compound  space group  system  method  remark  maximum zone-center phonon frequency (no LO-TO splitting) [1/cm]  experiment
cubic perovskite KNiF3  Pm-3m  -0.75% biaxial strain in the (001) plane  PBEsol+U  not the ground state; without LO-TO splitting  484  unstrained KNiF3 (Pm-3m): highest zone-centre phonon = 448 cm⁻¹ (at room temperature, by infrared reflectivity)
ordered Sn$_{0.5}$Ge$_{0.5}$Se  R-3m, #166  +3.6% uniaxial strain along [11-20], other dimensions held  PBEsol  without LO-TO splitting  150  -
As2 In6 P1 Sb3  Pm, #6  -  PBEsol  without LO-TO splitting  291  -
PbGe4Si7  Cm  -  GFN1-xTB (tight binding)  without LO-TO splitting  436  -